the study of adsorption in BEEF-vdW (on RPBE's structures) gives the Ti₂Ge(001) surface in No. 139 (slab: large) a Bayesian error estimate σ for the adsorption energy of chlorine (BEEF-vdW) of 0.39 eV, a BEEF-vdW uncertainty in the adsorption energy of OH of 0.38 eV and a BEEF-vdW error estimate for the adsorption energy of Cl relative to that of OH of 0.07 eV.

r²SCAN predicts that the (001) surface of Mn4Co5Ga in P4/mmm has an adsorption energy of intact N₂ (r²SCAN) of -0.27 eV.

r2SCAN+rVV10 gives the (20-1) surface of Mg2NbN3 in C2/c a surface formation energy of 1.17 J/m2.

r2SCAN+rVV10 gives the InPS₄(121) surface in No. 82 a surface formation energy of 0.47 J/m2.

r2SCAN+rVV10 gives FeMo₇S₁₆ in No. 187 (remark: the magnetic order is undecided) a magnetization M of 0.08 Bohr magnetons per atom.

PBEsol gives the Zr₄N(221) surface in No. 64 a surface formation energy of 1.92 J/m2.

r2SCAN+rVV10 gives boron antimonide (BSb) in No. 216 (non-spin-polarized) a mass density of 6.14 g cm⁻³ and a cohesive energy Ec of 4.25 eV per atom.

r²SCAN gives Fe₆Ge₂Si in No. 189 a ΔE for the lowest-energy site swap of two unlike atoms of 0.44 eV.

r²SCAN gives Al₁₆Ti₇NbO₄₀ in No. 42 (remark: the magnetic order is undecided) a maximum atomic magnetic moment μ_max of 0.22 Bohr magnetons, a μ0M of 0.02 T and a min(E_non-FM) − EFM of 0.0 meV per magnetic atom.

r2SCAN+rVV10 gives AgIn₁₆Ge₁₆Te₄₇ in No. 1 a theoretical band gap of 0.00 eV.

r2SCAN+rVV10 predicts that cubic spinel zinc indate has an E_form of -1.81 eV per atom.

r²SCAN predicts that Bi₃IrO₇ in No. 63 has an average volume per atom of 14.0 Å3/atom.

HSE06 predicts that tri-alpha-PbO2-type zinc tantalate has an average volume per atom of 11.4 Å3/atom. Measurements on it find a volume of 11.32 Å³/atom (diffraction).

HSE06 with spin-orbit coupling predicts that Rb2In7Bi in P4mm has a theoretical band gap of 0.00 eV.

r2SCAN+rVV10 gives the ZrTi₂O(021) surface in No. 65 an electron work function of 3.81 eV.

r²SCAN gives CdInPS in No. 24 a mass density of 4.69 g cm⁻³, an energy above the convex hull of competing phases of 56 meV per atom and a cohesive energy Ec of 2.99 eV per atom.

r²SCAN gives MnSi₁₇N₂₄ in No. 6 a magnetization M of 0.00 Bohr magnetons per atom.

r²SCAN predicts that the (311) surface of MgIr2Al in Fm-3m has a surface formation energy of 2.58 J/m2.

HSE06, of the electrons alone, at long wavelengths gives Er₂GeO₅ in No. 15 a birefringence δ of 0.018 and an optical index n of 1.776. As measured, Er2GeO5 (phase not stated) has a refractive index of 1.904.

r²SCAN predicts that Y6RuO12 in R-3 (remark: the magnetic order is undecided) has a magnetization M of 0.11 Bohr magnetons per atom.

r²SCAN gives LiPrW2O8 in P-1 an elongation of the equilibrium crystal habit of 1.154, a particle flatness (Wulff model) of 1.17, a relative area of the most exposed facet family in the Wulff construction of 28 %, an area-averaged γ of the equilibrium crystal shape (ECS) of 0.62 J/m2, an energy of formation of a 5 nm nanocrystal of -2.650 eV per atom and an equilibrium crystal shape (ECS) sphericity Ψ of 0.88.

the study of a defect in HSE06 (with r2SCAN+rVV10's lattice and size correction) predicts that the Hᵢ defect in ordered In₀.₇₅Ga₀.₂₅Sb in No. 215 has a H⁺ interstitial formation energy at the valence band edge with respect to gas-phase H₂ (HSE06 hybrid functional) of 1.42 eV.

r2SCAN+rVV10 gives the Tb₅SiSe₅(010) surface in No. 12 a surface formation energy of 0.74 J/m2.

RPBE predicts that the Ag₂SbSe₃(010) surface in No. 62 (remark: relaxed again to a c axis 9% longer than its try's) has a RPBE Ead(CH₃) of 0.69 eV.

r²SCAN gives ScHfSn in P63/mmc a surface energy for the energetically favored orientation and termination of 1.10 J/m2 and a work function of the most stable termination of the lowest-energy surface of 3.51 eV.

r2SCAN+rVV10 gives Sb₃TeSe₆ in No. 11 a theoretical band gap of 0.00 eV.

r²SCAN gives the Ag₁₈NiN₆Se₅O₁₈(0001) surface in No. 143 (non-spin-polarized) a surface formation energy of 0.54 J/m2.

r²SCAN predicts that Mg₂Zr₃O₈ in No. 12 has an E_form of -3.32 eV per atom.

PBEsol gives Heusler MgNi₂In in No. 225 an E_form of -0.20 eV per atom.

r2SCAN+rVV10 gives BaLaBi₂S₆ in No. 14 a theoretical band gap of 0.91 eV.

RPBE predicts that the (01-12) surface of PtB in R-3m has a RPBE-calculated hydrogen adsorption energy ΔE_H* of -0.45 eV, a RPBE-calculated sulfur adsorption energy ΔE_S* of -0.638 eV and a RPBE adsorption energy difference E_ads(H) − E_ads(S) of 0.19 eV.

r²SCAN gives the IrZn₁₅(101̄0) surface in No. 187 a surface formation energy of 0.82 J/m2.